Calculated properties

Within r2SCAN+rVV10, orthorhombic TcCsO4 [Pbcn] is found to have an energy of formation of -1.9 eV per atom. Within HSE06 hybrid DFT, hexagonal Ga3InO3N2 [P63/mmc] is found to have a net moment of 0.0 μB per atom. monoclinic Al4Sb2Te2Se [Cc] was studied in an optimally tuned hybrid (PBE-based, with a spin-orbit correction), where its calculated excess of the least direct gap over the band gap, by the optimally tuned hybrid equals 0.11 eV. Within r2SCAN meta-GGA, monoclinic Ta2Sc6C7 [C2/m] is found to have an energy of formation of -0.7 eV per atom. Within r2SCAN+rVV10, orthorhombic Cd3Cs2Te4 [Ibam] is found to have a density of 5.42 g/cm³, an energy above competing phases of -35 meV/atom and a cohesive energy of 2.60 eV/atom. In experiments on Cd3Cs2Te4 (phase not stated), the density is 5.54 g/cm³. Within RPBE, a (100) slab of orthorhombic AlRu4Ge3 [Pmmm] is found to have an adsorption energy of whole H2 in RPBE of -0.29 eV. Within r2SCAN+rVV10, a (102) slab of tetragonal HgMgBa2P2F2 [P-4m2] is found to have a surface energy of 0.7 J/m². Within r2SCAN meta-GGA, cubic Ag3HgAsO4Te [P213] is found to have a shear modulus of 21 GPa and a Young's modulus of 56 GPa. PbMg39O40 [C2/m] was studied in r2SCAN meta-GGA, where its density equals 3.93 g/cm³, its energy above competing phases equals 50 meV/atom and its cohesive energy equals 5.18 eV/atom. tetragonal Pd13Mg3Si2 [P4/mmm] was studied in r2SCAN meta-GGA, where its bulk modulus equals 151 GPa. hexagonal WPN [P-6m2] was studied in HSE06 hybrid DFT, where its net moment equals 0.0 μB per atom. Within r2SCAN meta-GGA, monoclinic Ir8Ag8O27 [Pm] is found to have a net moment of 0.0 μB per atom. Within r2SCAN meta-GGA, tetragonal VK3O4 [I-42m] is found to have a volume of 20 Å³ per atom. Measurements on it find a volume of 17.82 Å³/atom (diffraction). cubic Al3Ba2O6 [I-43m] was studied in r2SCAN meta-GGA, where its bulk modulus equals 55 GPa. hexagonal In3Pt2RuLa3 [P-62m] was studied in r2SCAN meta-GGA, where its bulk modulus equals 91 GPa. Within r2SCAN+rVV10, orthorhombic Zr2Hf23Be24Te24 [Pmm2] is found to have an energy of formation of -0.6 eV per atom. tetragonal Sc8ZnMg3Se16 [P-4m2] was studied in r2SCAN+rVV10, where its shear modulus equals 24 GPa and its Young's modulus equals 65 GPa. tetragonal Al8Re9Si10 [I4mm] was studied in r2SCAN meta-GGA, where its net moment equals 0.0 μB per atom. Within r2SCAN+U, the (1-10) surface of Y5W4Mo2O26 [P-1] (on: anion) is found to have an adsorption energy of H on an anion of -3.02 eV. Within r2SCAN+D4, Bi4Ge2Te5 [R-3m] is found to have a mean surface energy of the equilibrium shape of 0.29 J/m², a share of the equilibrium shape on its main form of face of 51 %, a flatness of the equilibrium shape of 2.47, an elongation of the equilibrium shape of 1, a sphericity of the equilibrium shape of 0.80 and a formation energy of a 5 nm particle of -0.030 eV per atom. W(N3)6 [P-3] was studied in r2SCAN+rVV10, where its bulk modulus equals 12 GPa. A (121) slab of orthorhombic Cu4Nd3Ge4 [Immm] was studied in r2SCAN meta-GGA, where its work function equals 3.8 eV. monoclinic MoBi31As16S31Cl [Pm] was studied in HSE06 hybrid DFT, where its calculated band gap equals 0.4 eV. Hf5ZrS8 [Cm] was studied in r2SCAN meta-GGA, where its density equals 7.58 g/cm³, its energy above competing phases equals 60 meV/atom, its cohesive energy equals 6.07 eV/atom and its states at Fermi level equals 0.30 per eV per atom. Within r2SCAN meta-GGA, orthorhombic Y2OS2 [Pnma] is found to have a density of 4.29 g/cm³ and a cohesive energy of 6.35 eV/atom. tetragonal VBiO4 [I41/acd] was studied in DFT (PBEsol), where its volume equals 14 Å³ per atom. In the lab, VBiO4 (Pbcn) shows a volume of 13.44 Å³/atom (diffraction). orthorhombic Hf31NiO64 [Cmm2] was studied in r2SCAN meta-GGA, where its energy of formation equals -3.6 eV per atom. rhombohedral Co16Ag3Li13C64O64 [R3m] was studied in HSE06 hybrid DFT, where its calculated band gap equals 3.1 eV. X1 phase Y2SiO5 was studied in r2SCAN meta-GGA, where its volume equals 12 Å³ per atom. In experiments on Y2SiO5 (C2/c), the volume is 13.32 Å³/atom (diffraction). orthorhombic Fe3Lu2O7 [Pnnm] was studied in r2SCAN meta-GGA, where its density equals 7.26 g/cm³, its energy above competing phases equals 37 meV/atom and its cohesive energy equals 6.07 eV/atom. Mg2WMoN4 [P-6m2] was studied in HSE06 hybrid DFT, where its calculated least direct gap equals 2.29 eV. Within r2SCAN+rVV10, the (01-12) surface of Ca4Zn2As2Te3 [P-3m1] is found to have a surface energy of 0.6 J/m².